With DFT (r2SCAN), we obtain for monoclinic Al3GaN4 (space group C2/m, monoclinic) a lattice parameter a of 9.580 Å, a b-axis length of 2.888 Å, a length of lattice vector c of 5.004 Å, a density of 5.035 g/cm^3, an average distance from each atom to its closest neighbor of 2.025 Å and a conventional unit-cell parameter β of 100.0 degrees.
Calculations on rhombohedral GeSb2Se4 (space group R-3m, rhombohedral) (ε_[0001] = -1.5%, uniaxial) with r²SCAN+rVV10 yield a lattice parameter a of 4.019 Å, a length of lattice vector c of 38.19 Å, a density of 5.893 g/cm^3, an average distance from each atom to its closest neighbor of 2.793 Å, a shortest Se–neighbor distance in the first coordination shell of 2.784 Å and a d_max from Se to its first coordination shell of 2.992 Å.
With DFT (r2SCAN), we obtain for tetragonal Al2Se2Te (space group I41md, tetragonal) a lattice parameter a of 7.323 Å, a length of lattice vector c of 10.80 Å, a density of 3.894 g/cm^3, an average distance from each atom to its closest neighbor of 2.447 Å, a shortest Te–neighbor distance in the first coordination shell of 2.571 Å and a d_max from Te to its first coordination shell of 2.571 Å.
Calculations on orthorhombic Sc3MgO (space group Pmmm, orthorhombic) with DFT (r2SCAN) yield a lattice parameter a of 3.310 Å, a b-axis length of 4.329 Å, a length of lattice vector c of 6.493 Å, a density of 3.127 g/cm^3 and an average distance from each atom to its closest neighbor of 2.412 Å.
With DFT (r2SCAN), we obtain for HfZrO4 (space group Pmn21) a lattice parameter a of 3.325 Å, a b-axis length of 5.549 Å, a length of lattice vector c of 6.471 Å, a density of 9.284 g/cm^3 and an average distance from each atom to its closest neighbor of 2.137 Å.
Calculations on tetragonal AlGaN2 (space group P-4m2, tetragonal) with DFT (r2SCAN) yield a lattice parameter a of 3.140 Å, a length of lattice vector c of 8.855 Å, a density of 4.744 g/cm^3, an average distance from each atom to its closest neighbor of 1.913 Å, a shortest Ga–neighbor distance in the first coordination shell of 1.944 Å and a d_max from Ga to its first coordination shell of 1.950 Å.
With DFT (r2SCAN), we obtain for orthorhombic PbGe3Si (space group Imm2, orthorhombic) a lattice parameter a of 4.134 Å, a b-axis length of 4.138 Å, a length of lattice vector c of 29.75 Å, a density of 5.914 g/cm^3, an average distance from each atom to its closest neighbor of 2.508 Å and a shortest Ge–neighbor distance in the first coordination shell of 2.452 Å.
With DFT (r2SCAN), we obtain for AlB2-type ZrB2 a lattice parameter a of 3.168 Å, a length of lattice vector c of 3.551 Å, a density of 6.073 g/cm^3, an average distance from each atom to its closest neighbor of 2.069 Å and an average distance between Zr and its 12 nearest neighbours of 2.549 Å. As measured, it has a = 3.169, c = 3.53 Å (hexagonal) and a density of 6.11 g/cm³.
Calculations on hexagonal Zn2Sc (space group P6/mmm, hexagonal) with DFT (r2SCAN) yield a lattice parameter a of 4.307 Å, a length of lattice vector c of 3.193 Å, a density of 5.688 g/cm^3, an average distance from each atom to its closest neighbor of 2.643 Å, a shortest Zn–neighbor distance in the first coordination shell of 2.487 Å and a d_max from Zn to its first coordination shell of 2.487 Å.
With DFT (r2SCAN), we obtain for rhombohedral KRbBr2 (space group R-3m, rhombohedral) a lattice parameter a of 4.780 Å, a length of lattice vector c of 23.49 Å, a density of 3.047 g/cm^3 and an average distance from each atom to its closest neighbor of 3.356 Å.
Calculations on ZnCdGa4O8 (space group C2/m) with hybrid DFT (HSE06) yield a lattice parameter a of 10.26 Å, a b-axis length of 6.047 Å, a length of lattice vector c of 5.906 Å, a density of 6.407 g/cm^3, an average distance from each atom to its closest neighbor of 1.930 Å and a conventional unit-cell parameter β of 124.2 degrees.
Calculations on Cd2Hg3S2Te3 (space group R3m) with DFT (r2SCAN) yield a lattice parameter a of 4.459 Å, a length of lattice vector c of 54.57 Å, a density of 6.753 g/cm^3 and an average distance from each atom to its closest neighbor of 2.683 Å.
With r²SCAN+D3(BJ), we obtain for TiF (space group R-3m) (-2% biaxial strain in the (0001) plane) a lattice parameter a of 2.886 Å, a length of lattice vector c of 20.89 Å, a density of 4.422 g/cm^3, an average distance from each atom to its closest neighbor of 2.078 Å, a shortest F–neighbor distance in the first coordination shell of 2.078 Å and a d_max from F to its first coordination shell of 2.078 Å.
With DFT (r2SCAN), we obtain for orthorhombic PdNi2O4 (space group Cmmm, orthorhombic) a lattice parameter a of 5.859 Å, a b-axis length of 8.413 Å, a length of lattice vector c of 2.993 Å, a density of 6.479 g/cm^3 and an average distance from each atom to its closest neighbor of 2.024 Å.
Calculations on Mn2AlB2 MAB phase (space group Cmmm) with DFT (PBEsol) yield a lattice parameter a of 2.870 Å, a b-axis length of 10.99 Å, a length of lattice vector c of 2.798 Å, a density of 5.962 g/cm^3, an average distance from each atom to its closest neighbor of 1.991 Å and an average distance between Mn and its 6 nearest neighbours of 2.127 Å. As measured, it has a = 2.92, b = 11.08, c = 2.89 Å (diffraction, on the paper's own axes).
Calculations on GaAl2N3 (space group P-3m1) (at 6 GPa) with DFT (r2SCAN) yield a lattice parameter a of 2.878 Å, a length of lattice vector c of 7.056 Å, a density of 5.438 g/cm^3, an average distance from each atom to its closest neighbor of 2.024 Å, a shortest N–neighbor distance in the first coordination shell of 2.012 Å and a d_max from N to its first coordination shell of 2.073 Å.